First-principles data

triclinic Cu2ZnSnSe2S2 (P1) | PET-OMAD-S+D3(BJ) (machine-learned potential) | Voigt–Reuss–Hill shear modulus: 25.07 GPa | Hill-averaged Young's modulus: 67.81 GPa | max. Γ phonon freq. (computed cell): 333.7 1/cm | mixing energy relative to Cu2ZnSnS4 and Cu2ZnSnSe4 in the I-4 structure: 1.050 meV atom⁻¹ | Poisson's ratio (Hill): 0.352 | polycrystalline longitudinal sound velocity: 4.487 km s⁻¹
tetragonal ordered Hf0.875Zr0.125C (P4/mmm) | PET-OMat-S (machine-learned potential) | Voigt–Reuss–Hill shear modulus: 165.8 GPa | Hill-averaged Young's modulus: 401.7 GPa | elastic tensor component C11: 485.3 GPa | elastic tensor component C12: 103.8 GPa | elastic tensor component C13: 105.9 GPa | elastic tensor component C33: 484.3 GPa
tetragonal SrCaPBr (P4/mmm) | DFT (PBEsol) (remark: doubtful) | Voigt–Reuss–Hill shear modulus: 25.62 GPa | Hill-averaged Young's modulus: 64.33 GPa | elastic tensor component C11: 73.30 GPa | elastic tensor component C12: 39.70 GPa | elastic tensor component C13: 11.31 GPa | elastic tensor component C33: 125.2 GPa
rock salt lithium chloride (Fm-3m) | DFT (PBE) | Voigt–Reuss–Hill shear modulus: 21.12 GPa | Hill-averaged Young's modulus: 52.44 GPa | elastic tensor component C11: 55.63 GPa | elastic tensor component C12: 22.91 GPa | elastic tensor component C44: 25.05 GPa | Poisson's ratio (Hill): 0.242 [observed: shear modulus 19.26 GPa (rock salt, 295 K, Hill average of measured single-crystal constants, ultrasonic pulse), Young's modulus 47.97 GPa (NaCl structure, polycrystal, 298 K, Voigt-Reuss-Hill average of single-crystal constants, from single-crystal elastic constants), C11 49.4 GPa (300 K), C12 22.23 GPa (NaCl type, single crystal, 299 K, adiabatic), C44 24.6 GPa (NaCl structure, single crystal, 298 K, adiabatic, ultrasonic), Poisson's ratio 0.244 (single crystal, 300 K)]
W2MoO9 (P-3m1) | PET-OMAD-S (machine-learned potential) | Voigt–Reuss–Hill shear modulus: 120.5 GPa | Hill-averaged Young's modulus: 307.0 GPa | elastic tensor component C11: 382.4 GPa | elastic tensor component C12: 114.4 GPa | elastic tensor component C13: 183.7 GPa | elastic tensor component C33: 313.1 GPa
CsRb3Au4 (P4/mmm) | PET-MAD-S 1.6 (machine-learned potential) | Voigt–Reuss–Hill shear modulus: 10.83 GPa | Hill-averaged Young's modulus: 26.10 GPa | elastic tensor component C11: 28.54 GPa | elastic tensor component C12: 3.69 GPa | elastic tensor component C13: 10.86 GPa | elastic tensor component C33: 25.23 GPa
CoNiRuSi6 (Imm2) | PET-OMat-S (machine-learned potential) | Voigt–Reuss–Hill shear modulus: 43.61 GPa | Hill-averaged Young's modulus: 120.1 GPa | max. Γ phonon freq. (computed cell): 363.4 1/cm
triclinic Al2In4SbAs4P (P1) | SevenNet-0 (machine-learned potential) | Voigt–Reuss–Hill shear modulus: 20.11 GPa | Hill-averaged Young's modulus: 53.12 GPa | max. Γ phonon freq. (computed cell): 361.7 1/cm | mixing energy relative to In6SbAs4P and Al6SbAs4P in the Cm structure: -3.061 meV atom⁻¹ | Poisson's ratio (Hill): 0.321 | estimated Vickers hardness (empirical correlation): 3.036 GPa